First-principles data

Compound, Space group, Case, expt., Functional, Atomic volume [A^3/atom]
GeSiC2, No. 160, at 15 GPa, -, r²SCAN+rVV10, 10.9
ZnNa2KH5, No. 71, -0.5% biaxial strain in the (001) plane, -, PBEsol+D3, 12.1
CZTS, No. 82, -4.5% uniaxial strain along [001], "unstrained Cu2ZnSnS4 (I-4): volume 20.02 Å³/atom (293 K, diffraction)", PBEsol+D3(BJ), 18.8
CaWO4, P2/c, -1.6% biaxial strain in the (100) plane, "unstrained CaWO4 (I41/a): volume 13.02 Å³/atom (298 K, diffraction)", PET-MAD-S 1.6 (machine-learned potential), 12.4
Al3Pt2Rh, No. 123, -, -, SCAN, 13.6
potassium auride, No. 225, -, -, DFT-r2SCAN, 37.0
mercurous iodide, No. 139, -, "volume 34.92 Å³/atom (150 K, diffraction)", HSE06+D3, 37.3
GaCaPO, No. 156, -, -, mBEEF, 18.1
Li2GeSTe2, No. 156, -, -, DFT-r2SCAN, 21.9
Sr4Au4BiSb3, P-43m, -, -, DFT-r2SCAN, 29.1
AlInZnS4, No. 82, -, -, DFT-r2SCAN, 22.7
Pd3Ge, Pm-3m, -, -, HISS, 14.6
Au4SnIn, Cmmm, -, -, r²SCAN+SOC, 19.6
Al3Ni4Nb2Ge3, No. 139, at 5 GPa, -, DFT-r2SCAN, 13.0
ZnSrSi3, No. 107, -, -, PET-OMAD-S (machine-learned potential), 18.8
β-Y2NCl3, -, -, volume 21.86 Å³/atom (diffraction), DFT-r2SCAN, 23.0
half-Heusler SnPdHf, -, at 1.5 GPa, SnPdHf (F-43m) at ambient pressure: volume 20.83 Å³/atom (diffraction), DFT-r2SCAN, 20.8
MgNaCsO2, No. 15, -, -, DFT-r2SCAN, 16.7
Ga2AlPBi2, No. 44, -, -, PET-OMAD-S (machine-learned potential), 27.4
rock salt aluminum nitride, -, +1.2% biaxial strain in the (001) plane, unstrained AlN (P63mc): volume 10.43 Å³/atom (diffraction), DFT-r2SCAN, 8.3
BaCsCl3, No. 127, -, -, DFT-PBEsol, 38.6
PtLa2, No. 140, -, -, HSEsol, 28.6
SnLaSbO6, No. 149, -, -, vdW-DF-cx, 14.7
ZnMg4Ag, No. 65, -, -, DFT-PBEsol, 19.2
In4Co4BiSb3, P-43m, -, -, DFT-PBEsol, 19.5
Ag3As11, Cm, -2% biaxial strain in the (001) plane, -, DFT-HSE06, 24.6
Sc4Zr2In2ON, I4/mmm, -, -, MS-PBEl, 18.0
silicon carbide, No. 44, at 15 GPa, SiC (R3m) at ambient pressure: volume 10.33 Å³/atom (diffraction), MEAM (force field), 7.1
Cu4CaSrSi4, No. 65, -, -, DFT-PBEsol, 16.3
TiCuGe, No. 139, -, -, DFT-PBEsol, 14.2
InMo4C2As, No. 187, -, -, HSE12s, 13.7
BaMnPF, P4/nmm, -, "volume 20.75 Å³/atom (293 K, diffraction)", DFT-r2SCAN, 21.4